Calculated properties

DFT-r2SCAN predicts that Pb2CdSTe2 (space group P-3m1, no. 164) has a cell volume per atom of 29.5 Å³ per atom. RPBE gives SrB2 (space group P6/mmm, no. 191) a cell volume per atom of 14.4 Å³ per atom. DFT (LDA) gives rock-salt LaP (space group Fm-3m, no. 225) (at 4 GPa) a cell volume per atom of 25.2 Å³ per atom. Experimentally, LaP (Fm-3m) at ambient pressure has a volume of 27.18 Å³/atom (diffraction). DFT-PBEsol gives Zn2SO (space group P-4m2, no. 115) a cell volume per atom of 15.2 Å³ per atom. EAM (force field) predicts that Heusler ZrCu2Al (space group Fm-3m) has a cell volume per atom of 15.2 Å³ per atom. DFT-PBEsol gives WSi3C4 (space group P3m1, no. 156) a cell volume per atom of 10.9 Å³ per atom. DFT-PBEsol gives LuIn3 (space group Pm-3m) a cell volume per atom of 23.1 Å³ per atom. When it is measured, the volume is 23.59 Å³/atom (diffraction). DFT-PBE predicts that AlB2-type YB2 (space group P6/mmm, no. 191) has a cell volume per atom of 12.1 Å³ per atom. Experimentally, YB2 (P6/mmm) has a volume of 12.12 Å³/atom (diffraction). DFT-r2SCAN gives Nb2TaC3 (space group P-3m1, no. 164) a cell volume per atom of 11.2 Å³ per atom. rVV10 predicts that Ta2MoN3 (space group P-6) has a cell volume per atom of 11.6 Å³ per atom. DFT-PBEsol gives CdZnSeTe (space group R3m) a cell volume per atom of 28.1 Å³ per atom. DFT-PBEsol gives NiCuAl (space group I4mm, no. 107) a cell volume per atom of 11.7 Å³ per atom. PET-MAD-S 1.6 (machine-learned potential) predicts that KTaS3 (space group Pm-3m, no. 221) has a cell volume per atom of 22.7 Å³ per atom. DFT (LDA) predicts that antifluorite K2Te has a cell volume per atom of 41.4 Å³ per atom. Measurements on K2Te (Fm-3m) find a volume of 45.15 Å³/atom (diffraction). DFT (LDA) gives AgAuS (space group Cmcm, no. 63) (remark: doubtful: it relaxed to a cell whose proportions differ from the given one's by over 8%) a cell volume per atom of 18.3 Å³ per atom. PET-OMat-S (machine-learned potential) predicts that MoWN2 (space group P-6m2, no. 187) has a cell volume per atom of 10.3 Å³ per atom.